[MACE-MPA-0+D3(BJ) (machine-learned potential)] Li₂TeBr₆ (#148): energy of formation = -1.21 eV/atom
[DFT (r2SCAN)] V2Ga3 (P-1): energy of formation = -0.19 eV/atom
[PET-OMAD-S (machine-learned potential)] Sc₄Pd₄Cu₄Ga₂AlIn (#121): energy of formation = -0.64 eV/atom
[DFT (LDA)] GaB3NPAs2 (Cm) (remark: doubtful: it includes the strain energy of another functional's geometry): energy of formation = -0.10 eV/atom
[DFT (r2SCAN)] ZrTlAl₂ (#123): energy of formation = -0.17 eV/atom
[BEEF-vdW] TiNi2Zn (P4/mmm): energy of formation = -0.35 eV/atom
[DFT (PBEsol)] CaMgCu₄O₆ (#25): energy of formation = -1.37 eV/atom
[WC] Sc₃CoIn₂ (#123) (remark: doubtful: it includes the strain energy of another functional's geometry): energy of formation = -0.48 eV/atom
[DFT (PBEsol)] MnAu₉Cu₂ (#123): energy of formation = -0.02 eV/atom
[hybrid DFT (HSE06)] La₈Al₂Sb₂SeS₃ (#12): energy of formation = -1.55 eV/atom
[DFT (r2SCAN)] Ga6AsBi5 (R3): energy of formation = -0.06 eV/atom
[PBEsol+D3(BJ)] MgBeSnPbAs4 (C2), C2 order (remark: doubtful: it includes the strain energy of another functional's geometry): energy of formation = -0.06 eV/atom
[DFT (PBEsol)] Cu₄AlGa (#47): energy of formation = -0.15 eV/atom
[WC] Sc₆N (#162) (remark: doubtful: it includes the strain energy of another functional's geometry): energy of formation = -0.53 eV/atom
[hybrid DFT (HSE06)] V₄Nb₂MoWTe₁₆ (#38) (remark: doubtful: it includes the strain energy of another functional's geometry): energy of formation = -0.41 eV/atom
[hybrid DFT (HSE06)] Pb₂Sn₂SeS₃ (#65): energy of formation = -0.46 eV/atom
[hybrid DFT (HSE06)] BeTl2GeTe4 (I-42m), I-42m order with 33% unlike pairs (remark: doubtful: it includes the strain energy of another functional's geometry): energy of formation = -0.24 eV/atom
[WC] Li2GeTe3 (P1) (remark: doubtful: it includes the strain energy of another functional's geometry): energy of formation = -0.46 eV/atom
[r²SCAN+SOC] Ta3Hf2W3 (Immm) (remark: doubtful: it includes the strain energy of another functional's geometry): energy of formation = 0.06 eV/atom
[DFT (LDA)] Sn₃Si₃C₄Ge₂ (#25) (remark: doubtful: it includes the strain energy of another functional's geometry): energy of formation = 0.31 eV/atom
[rev-vdW-DF2] HfS₅ (#63): energy of formation = -0.84 eV/atom
[DFT (LDA)] gamma-titanium monoaluminide (#123): energy of formation = -0.45 eV/atom; vs experiment: formation enthalpy -72.7 kJ/mol
[PET-OMat-S (machine-learned potential)] Hf₂FeZn (#123): energy of formation = -0.26 eV/atom
[SCAN] chromium dinitride (#187): energy of formation = -0.30 eV/atom
[DFT (r2SCAN)] Rb₂LiNiF₆ (#225): energy of formation = -2.69 eV/atom
[rev-vdW-DF2] TaSn₂PtTe₈ (#156): energy of formation = -0.18 eV/atom
[DFT (PBEsol)] Co₆Cu₂FeNi (#38): energy of formation = 0.05 eV/atom
[DFT (LDA)] TaSn3S8 (P-3m1) (remark: doubtful: it includes the strain energy of another functional's geometry): energy of formation = -0.66 eV/atom
[DFT (PBEsol)] HgCd₂S₂Te (#156): energy of formation = -0.38 eV/atom
[DFT (PBEsol)] Sc4As3P (Pm-3m): energy of formation = -1.45 eV/atom
[DFT (r2SCAN)] Hf₃AlN (#63): energy of formation = -1.05 eV/atom
[DFT (r2SCAN)] ZrAgSb (#62): energy of formation = -0.36 eV/atom